Calculated properties

Calculations on Ca3Au2Mg2Sb4 [P-3m1] with MACE-MPA-0 (machine-learned potential) yield an elastic constant C44 of 24.32 GPa, a Poisson's ratio (Hill average) of 0.268, a longitudinal speed of sound in a polycrystal of 3.681 km/s, a transverse speed of sound in a polycrystal of 2.072 km/s and an elastic Debye temperature of 228.3 K.
Measurements on unstrained CsIO3 (R3m) find a band gap of 4.2 eV (powder). Calculations on CsIO$_{3}$ [R3m] (biaxial ε$_{∥}$ = -0.8%, (0001) plane) with HSE06@PBE yield a calculated smallest direct gap of 4.101 eV.
With HSE06, we obtain for HfNbS$_{4}$ [P$\bar{3}$m1] a calculated band gap of 0.00 eV.
Calculations on Y$_{2}$CI$_{2}$ [P$\bar{3}$m1] with BEEF-vdW yield a volume of 28.6 Å³ per atom.
Calculations on CuInHf$_{2}$O$_{6}$ [R3] with PBEsol (remark: doubtful) yield a hole mass (harmonic mean over directions) of 4.648 m_e.
With r²SCAN, we obtain for Cu$_{4}$Cl$_{2}$IBr [I$\bar{4}$] a calculated band gap of 1.13 eV.
Calculations on LaNdBiO$_{2}$ [P4/mmm] with HSE06 yield a largest spin moment on one atom of 2.825 μB.
Calculations on FeCuP$_{2}$O$_{6}$ [R3] with HSE06 yield a largest spin moment on one atom of 4.105 μB.